At the r2SCAN meta-GGA level, trigonal Al₂W₃Ti₃C₄ (P3m1, No. 156) (+0.8% uniaxial strain along [0001]) shows a volume of 12.3 Å³ per atom.

At the PET-MAD-S 1.6 (machine-learned potential) level, GaAl6Sb4As3 (R3m) shows a volume of 26.5 Å³ per atom.

According to r2SCAN+rVV10, trigonal CV₂ (P-3m1, No. 164) has a volume of 10.7 Å³ per atom. In the lab, CV2 (Pbcn) shows a volume of 10.99 Å³/atom (diffraction).

At the r2SCAN meta-GGA level, β-V₂Mn₂O₇ (C2/m, No. 12) (-0.8% biaxial strain in the (001) plane) shows a largest spin moment on one atom of 4.139 μB, an energy relative to the unstrained cell of 0.597 meV/atom and a mean in-plane stress, positive in tension of -0.975 GPa. Experimentally, unstrained V2Mn2O7 (alpha, triclinic, P-1) has an ordered moment of 5.19 μB (single crystal, for Mn, 4 K, single-crystal neutron diffraction refinement).

At the OFR2 level, Cu2CdGeSe2Te2 (P1) shows a calculated band gap of 0.00 eV.

According to r2SCAN meta-GGA, cubic GaCoRhTi (F-43m, No. 216) (remark: doubtful: it includes the strain energy of another functional's geometry) has an energy of formation of -0.72 eV per atom.

At the r2SCAN+D3(BJ) level, NaHSe (P4mm) shows an energy of formation of -0.63 eV per atom. Experiment gives NaHSe (II, R-3m) a formation enthalpy of -116.3 kJ/mol.

According to DFT (PBEsol), orthorhombic Ta₂Sn₃Zr₃N₂ (Fmmm, No. 69) has a bulk modulus of 139 GPa.

According to MACE-MPA-0 (machine-learned potential), tetragonal Cu₂AgPS₄ (I-42m, No. 121) has a bulk modulus of 60 GPa.

According to SevenNet-0 (machine-learned potential), tetragonal Al₂OsB₂ (P4/mbm, No. 127) (remark: without LO-TO splitting) has a top optical phonon of 798 cm⁻¹.

According to HSE06 hybrid DFT, orthorhombic BiLi₉Sb₂ (Immm, No. 71) (-0.75% biaxial strain in the (001) plane) has a calculated band gap of 1.01 eV.

At the rVV10 level, triclinic C₄H₆N₄O₃S₂ (P-1, No. 2) (at 4 GPa) shows a calculated smallest direct gap of 3.024 eV.

According to vdW-DF2, tetragonal Fe₉PdMn₂ (P4/mmm, No. 123) has a net moment of 1.69 μB per atom.

At the mBEEF level, hexagonal Ni₃Sb (P6₃/mmc, No. 194) shows a density of states within about 0.2 eV of the Fermi level of 0.702 states/eV per atom.

At the DFT-LDA level, β-KrF2 (P42/mnm) (at 2 GPa) shows a calculated smallest direct gap of 3.091 eV.

According to M06, MoO₃-II has a calculated band gap of 4.11 eV. In the lab, MoO3 (Pnma) shows a band gap of 2.9 eV (direct).

According to DFT (PBEsol), monoclinic Mg₂Sr₃As₄ (C2/m, No. 12) has a volume of 25.9 Å³ per atom.

According to HSE06 hybrid DFT, orthorhombic ordered Cd₀.₆Hg₀.₄Se (Imm2, No. 44) has a calculated smallest direct gap of 0.740 eV.

At the rSCAN level, orthorhombic Al₃InP₂As₂ (Cmm2, No. 35) (on the lattice of GaAl3P2As2) shows a calculated band gap of 1.61 eV.

According to DFT (PBEsol), layered perovskite Nb₂Sr₂O₇ (Cmc2₁, No. 36) has a mean electron mass of 0.89 electron masses.

At the DFT (PBEsol) level, rhombohedral Ti₃Si₄C₇ (R3m, No. 160) (+2.4% biaxial strain in the (0001) plane, other dimensions held) shows a hole mass (harmonic mean over directions) of 0.756 m_e, an energy relative to the unstrained cell of 18.42 meV/atom and a mean in-plane stress, positive in tension of 10.35 GPa.

At the CHGNet 0.3.0 (machine-learned potential) level, rhombohedral SnCoCu₂ (R3m, No. 160) (at 2.5 GPa) shows a volume of 13.7 Å³ per atom.

According to r2SCAN+SOC, monoclinic MnS₆F₂ (C2/m, No. 12) (-3.6% biaxial strain in the (010) plane) has a net moment of 0.56 μB per atom.

According to r2SCAN+rVV10, V8Pt (I4/mmm) has a volume of 13.3 Å³ per atom.